Computed values

With LDA, we obtain for CsKNaP (space group P-3m1) (remark: doubtful: it relaxed to a cell whose proportions differ from the given one's by over 8%; without LO-TO splitting) a highest Γ-point phonon frequency of 190 cm-1.

Calculations on Ge3C (space group P3m1) with optB88-vdW yield a mean density of states in a window of roughly ±0.2 eV centred on EF of 0.189 states/eV per atom and an average vF of 4.432 10⁵ m/s.

With SevenNet-l3i5 (machine-learned potential), we obtain for Rh2CdZn3 (space group Cmmm) (remark: doubtful: it relaxed to a cell whose proportions differ from the given one's by over 8%) an E_form of -0.32 eV per atom.

With GLLB-SC, we obtain for ordered Hf₀.₅Zr₀.₅O₂ (space group P-4m2) (pressurized to 2.5 GPa) a calculated band-gap energy of 7.45 eV.

Experimentally, unstrained MgO (rocksalt, Fm-3m) has a highest zone-centre phonon of 396 cm⁻¹ (single crystal, 300 K, infrared spectroscopic ellipsometry). Calculations on MgO (+1% uniaxial strain parallel to [111]) with r2SCAN (remark: without LO-TO splitting) yield a highest Γ-point phonon frequency of 400 cm-1.

With r2SCAN, we obtain for Sc2GaN3 (space group I4/mmm) (+2% biaxial strain in the (001) plane) an atomic volume of 11.2 Å³/atom.

With GFN1-xTB (tight binding), we obtain for B2NP (space group Pmn21) (remark: without LO-TO splitting) a highest Γ-point phonon frequency of 962 cm-1.

Calculations on hcp Ca with r2SCAN yield a mean density of states in a window of roughly ±0.4 eV centred on EF of 1.288 states/eV per atom, a stiffness matrix element C11 of 25.89 GPa, a stiffness matrix element C12 of 16.56 GPa, a stiffness matrix element C33 of 40.92 GPa, a stiffness matrix element C44 of 4.73 GPa and a Γ-point frequency of the computational cell's topmost phonon branch of 157.3 cm-1.

Calculations on Ba₂CdB₂O₆ (space group C2/m) (+3% uniaxial strain parallel to [010]) with GW (G0W0@HSE06) yield a calculated smallest valence-to-conduction band gap at the same k-point of 5.913 eV.

Calculations on CaZrGeO₅ (space group C2/c) ((001)-plane biaxial strain: +1.6%, cell clamped out of plane) with r2SCAN yield a static relative permittivity of 22.7.

With optB86b-vdW, we obtain for MoVS2Se2 (space group P3m1) a mean density of states in a window of roughly ±0.2 eV centred on EF of 0.309 states/eV per atom, a degree of spin polarisation around EF of -36.99 % and a highest spin moment of any atom of 0.728 Bohr magnetons.

With PBEsol, we obtain for TiVTa2O8 (space group Imm2) a net spin moment of 0.25 μB/atom.

With r2SCAN+D3(BJ)-ATM, we obtain for tetrarooseveltite (BiAsO₄) ((110) plane strained biaxially by -1.5%) a total energy per atom referenced to zero strain of 3.574 meV/atom and an average in-plane stress (σxx + σyy)/2 (tensile > 0) of -3.086 GPa.

Calculations on TiVC (space group Cmmm) with PET-MAD-S 1.6 (machine-learned potential) (remark: without LO-TO splitting) yield a highest Γ-point phonon frequency of 689 cm-1.

With PBEsol, we obtain for InGa₂Al₃As₆ (space group P3m1) an atomic volume of 23.6 Å³/atom.

With r2SCAN, we obtain for PdAg2 (space group P-3m1) (on the lattice of PdZn2) a softest optical mode frequency at q = 0 (negative if unstable) of 117.2 cm-1.